Calculations on Sn2F3I (Cmcm) (ε = +1% along [100], all other strain components zero) with LDA yield a hole eff. mass (directional harmonic avg.) of 0.577 m₀, an E_strain of 0.610 meV per atom and a σ_uniaxial (tensile > 0) of 0.919 GPa.

Calculations on ScCo6Ge6 (P6/mmm) with RPBE yield an electronic density of states near the Fermi level (within about 0.4 eV) of 0.715 states/eV per atom.

Calculations on ordered Ba1.5Sr1.5GeS (P-4m2) with PBE0 yield a calculated energy band gap of 0.6 eV.

Calculations on ZrGeO4 (Pmn21) (+1.5% biaxial strain parallel to (100)) with rigid-ion Morse (force field) yield an E_strain of 7.250 meV per atom and an average of the two in-plane principal stresses (tension taken as positive) of 6.830 GPa.

Calculations on KFe2As2 (I4/mmm) with MACE-MPA-0 (machine-learned potential) yield a ΔE_f of -0.3 eV per atom.

With PBE, we obtain for the Mg-Pt compound MgPt (P213) an electronic density of states near the Fermi level (within about 0.2 eV) of 0.412 states/eV per atom.

With PBEsol, we obtain for the nickel oxide NiO (R-3m) an elastic stiffness constant C44 of 104.0 GPa, a maximum spin magnetic moment on a single atom of 1.264 μB, an isotropic Poisson ratio (VRH) of 0.346, a v_L (polycrystal) of 6.788 km s⁻¹, a transverse wave speed c_T in a polycrystalline solid of 3.297 km s⁻¹ and a Θ_D (elastic) of 535.5 K. In experiments on NiO (R-3m), the ordered moment is 1.8 μB (NaCl type, rhombohedrally distorted, for Ni), the Poisson's ratio is 0.28 (single crystal, 298 K, Voigt-Reuss-Hill average of measured pseudocubic elastic constants), the longitudinal speed of sound is 6.58 km/s (trigonal, single crystal, 296 K, Hill average from single-crystal constants, ultrasonic pulse), the transverse speed of sound is 3.614 km/s (trigonal, single crystal, 300 K, Hill average from single-crystal constants, ultrasonic pulse) and the Debye temperature is 571.8 K (trigonal, single crystal, 300 K, from elastic constants, ultrasonic pulse).

Calculations on ordered Hf0.25Ti0.75O2 (C2/m) with PET-OMat-S (machine-learned potential) yield a volume of 11 Å³/atom.

Calculations on Mg2PdZn (P4/mmm) (-3% uniaxial strain along [110], other dimensions held) with r2SCAN (remark: doubtful) yield a mean Fermi velocity ⟨v_F⟩ of 9.887 10⁵ m/s.

With MACE-MPA-0 (machine-learned potential), we obtain for YGaO3 (C2/m) a ΔE_f of -2.9 eV per atom.

With PBEsol, we obtain for wurtzite GaAs (ε = +3.6% along [11-20], all other strain components zero) an E_strain of 11.25 meV per atom and a σ_uniaxial (tensile > 0) of 4.257 GPa.

With PBEsol, we obtain for the titanium cobalt silicide TiCo6Si6 (P6/mmm) a calculated energy band gap of 0.0 eV.

Calculations on the molybdenum titanium nitride Mo3TiN4 (R-3m) with PBEsol yield a theoretical density of 8.379 g/cm³, an average nearest-neighbor distance of 2.116 Å, a unit-cell edge length a of 2.919 Å, a unit-cell edge length c of 31.57 Å and a mean bond length between the Mo site and its 6 nearest neighbours of 2.166 Å.

Calculations on otavite (CdCO3) (-3.6% biaxial strain parallel to (10-10)) with r2SCAN yield a frequency of the lowest Γ-point optical mode (negative values denote imaginary frequencies) of 71.58 1/cm, an average high-frequency dielectric constant of 3.169 and a zero-frequency electronic refractive index (directional average) of 1.780. Experimentally, unstrained CdCO3 (otavite, calcite type, R-3c) has a refractive index of 1.851 (at 589 nm, in the basal plane).

Calculations on the vanadium niobium oxide VNbO5 (Pm) (+0.8% biaxial strain parallel to (001)) with PBEsol yield a hole eff. mass (directional harmonic avg.) of 2.045 m₀, an E_strain of 1.050 meV per atom and an average of the two in-plane principal stresses (tension taken as positive) of 1.984 GPa.

Calculations on the ruthenium tungsten niobium oxide RuW2NbO8 (Cmmm) with r2SCAN yield a calculated energy band gap of 0.0 eV.

Calculations on AuCu3-type LuPd3 with PBE yield a volume of 17 Å³/atom. Experiment gives LuPd3 (Pm-3m) a volume of 16.43 Å³/atom (diffraction).

Calculations on SnGe2Te3 (P1) (ordered P1 structure with 50% unlike-atom pairs) with PET-OMat-S (machine-learned potential) yield a relative energy E_rel (reference: Cm ordering) of -1.619 meV per atom.

Calculations on D022 TaAl3 with SCAN yield an electronic density of states near the Fermi level (within about 0.2 eV) of 0.126 states/eV per atom.

Calculations on ordered Sn0.5Si0.5O2 (Cmmm) with revTPSS yield a volume of 10 Å³/atom.

Calculations on the platinum cobalt silicide PtCo2Si6 (Immm) with RPBE (remark: doubtful: it includes the strain energy of another functional's geometry) yield a ΔE_f of -0.4 eV per atom.

With r²SCAN+D4, we obtain for MgZn4O5 (C2/m) (-1.5% biaxial strain in the (001) plane) an effective mass of electrons of 0.25 m₀.

With r2SCAN, we obtain for ordered Ge0.25Si0.75O2 (C2/m) (+1% biaxial strain parallel to (010)) a unit-cell edge length a of 8.551 Å, a b of 5.426 Å, a unit-cell edge length c of 4.287 Å, a theoretical density of 4.757 g/cm³, an average nearest-neighbor distance of 1.773 Å and a shortest Ge–X distance (X in the first shell) of 1.853 Å.

Calculations on MgPb2TeO6 (Fm-3m) with r2SCAN yield a volume of 13 Å³/atom. In the lab, it shows a volume of 12.79 Å³/atom (diffraction).